First-principles data

monoclinic IrMo2Ti8 [C2/m, no. 12]
functional: r2SCAN meta-GGA
shear modulus: 60 GPa
tensile modulus: 158 GPa

hexagonal CoMo3Zr2 [P63/mmc, no. 194]
functional: r2SCAN meta-GGA
mean atomic volume: 17.2 Å^3/atom

hexagonal MgNi6Si4(20-21) surface [P-6m2, no. 187], no spin
functional: r2SCAN meta-GGA
γ_surf: 1.49 J/m²

tetragonal dizinc titanate(001) surface
functional: r2SCAN meta-GGA
ionization potential: 6.18 eV

tetragonal Br4Cs2Mg [I4/mmm, no. 139]
functional: r2SCAN+rVV10
net spin moment: 0.00 Bohr magnetons per atom

trigonal N3YZr2(01-12) surface [P-3m1, no. 164]
functional: DFT-LDA
E_vac − EF: 2.33 eV

Sc3NbO [Pm-3m]
functional: r2SCAN meta-GGA
ρ: 4.66 g cm⁻³
energy relative to competing phases: 127 meV atom⁻¹
E_coh: 5.43 eV per atom
density of states at the Fermi energy: 0.88 per eV per atom

tetragonal Ba4Ca3 [I4/mmm, no. 139]
functional: r2SCAN meta-GGA
mean atomic volume: 56.6 Å^3/atom

rhombohedral TlSbTe2 (thallium antimony ditelluride) [R-3m, no. 166]
functional: HSE06 hybrid DFT
theoretical minimum direct energy gap: 0.42 eV
theoretical SOC-corrected band gap: 0.13 eV

Ta2W3 [I4/mmm], (001) surface
functional: r2SCAN meta-GGA
γ_surf: 3.41 J/m²

rhombohedral Sb4Sn3(0001) surface [R-3m, no. 166]
functional: RPBE
remark: relaxed again to a volume 9% larger than its try's
RPBE adsorption energy of CO: -0.01 eV
RPBE adsorption energy of COOH: 0.42 eV
CO adsorption energy minus COOH adsorption energy using the RPBE functional: -0.43 eV

tetragonal AlB2Ir5Mg2 [P4/mbm, no. 127]
functional: r2SCAN meta-GGA
ρ: 13.66 g cm⁻³
energy relative to competing phases: -55 meV atom⁻¹
E_coh: 6.17 eV per atom
density of states at the Fermi energy: 0.25 per eV per atom

monoclinic AlBaGaO4 [C2, no. 5]
functional: HSE06 hybrid DFT
theoretical minimum direct energy gap: 5.36 eV
theoretical SOC-corrected band gap: 5.36 eV
ρ: 4.59 g cm⁻³
energy relative to competing phases: 10 meV atom⁻¹

hexagonal GaNZr2 [P63/mmc, no. 194], neutral vacancy on the N sublattice (V_{N})
functional: r2SCAN meta-GGA
change in total supercell magnetisation on introducing a vacancy: 0.00 μ_B

minium (trilead tetraoxide), (110)-oriented surface
functional: r2SCAN meta-GGA
γ_surf: 0.28 J/m²

monoclinic Mg4Mo2O9 [C2/c, no. 15]
functional: HSE06 hybrid DFT
theoretical VBM–CBM gap: 1.84 eV

monoclinic AlF2H [C2/c, no. 15]
functional: DD-r2SCANH
theoretical VBM–CBM gap: 10.71 eV

Ag2CuSbTe4 [I-42m], (116) surface
functional: r2SCAN+rVV10
remark: perhaps lowered by a distortion
γ_surf: 0.43 J/m²

cubic SrNb2O6 (strontium metaniobate) [Fm-3m, no. 225]
functional: r2SCAN+rVV10
theoretical VBM–CBM gap: 1.93 eV
measured: SrNb2O6 (P21/c): band gap 4.18 eV (powder, UV-vis diffuse reflectance absorption edge)

Ta3GaC [Cmcm], dilute Cu solute
functional: r2SCAN meta-GGA
dilute heat of solution of Cu: 0.59 eV
enthalpy of dissolution per Cu atom at saturation: 0.65 eV
ΔV_rel(Cu): -1.9 Å^3
heat of solution at saturation minus that from the element: 0.06 eV

Sr3Al5 [P63/mmc]
functional: r2SCAN meta-GGA
net spin moment: 0.00 Bohr magnetons per atom

Al5As3Se3 [Pmm2]
functional: HSE06 hybrid DFT
theoretical VBM–CBM gap: 2.07 eV

fcc Ir [Fm-3m], no spin
functional: r2SCAN meta-GGA
ρ: 22.47 g cm⁻³
E_coh: 7.12 eV per atom
density of states at the Fermi energy: 0.873 per eV per atom
measured: Ir (Fm-3m): cohesive energy 669.4 kJ/mol (enthalpy of atomisation); Ir (fcc, Fm-3m): density 22.4 g/cm³ (293 K)

hexagonal CuHf4N2 [P63/mmc, no. 194]
functional: r2SCAN meta-GGA
net spin moment: 0.00 Bohr magnetons per atom

Li6Ba2Mg [C2/m], (201) surface
functional: r2SCAN+rVV10
γ_surf: 0.48 J/m²

tetragonal CdIn2Sb4Si [I-42m, no. 121]
functional: HSE06+D3
formation energy per atom: -0.01 eV per atom

hexagonal FeGeSc [P-62m, no. 189], no spin
functional: r2SCAN meta-GGA
ρ: 6.39 g cm⁻³
E_coh: 4.58 eV per atom
density of states at the Fermi energy: 0.37 per eV per atom

MnP-type palladium monogermanide [Pnma, no. 62], interstitial O (O_{i})
functional: r2SCAN meta-GGA
E_bind (single O interstitial): -0.03 eV
V(host + one O atom) − V(host): 15.5 Å^3
ΔM_tot of the cell on adding one O atom: 0.00 μ_B

cubic GdRh [Pm-3m, no. 221]
functional: r2SCAN meta-GGA
maximum local moment m_max: 7.08 μ_B
magnetic polarization J: 1.98 T
magnitude of the spin polarization at the Fermi level: 1 %
min(E_non-FM) − EFM: 12 meV per magnetic atom
measured: GdRh (phase not stated): saturation moment per atom 3.3 μB (4.2 K)

rhombohedral Co3MnSi4(10-11) surface [R3, no. 146]
functional: r2SCAN meta-GGA
γ_surf: 1.94 J/m²

orthorhombic AgKSe [Cmcm, no. 63], no spin
functional: r2SCAN+rVV10
ρ: 4.44 g cm⁻³
E_coh: 3.03 eV per atom
measured: AgKSe (PbFCl type, P4/nmm): density 4.84 g/cm³ (X-ray density, X-ray diffraction)

monoclinic Cu3NiO6 [P2/m, no. 10]
functional: r2SCAN meta-GGA
ρ: 6.08 g cm⁻³
energy relative to competing phases: 84 meV atom⁻¹
E_coh: 4.00 eV per atom
density of states at the Fermi energy: 0.05 per eV per atom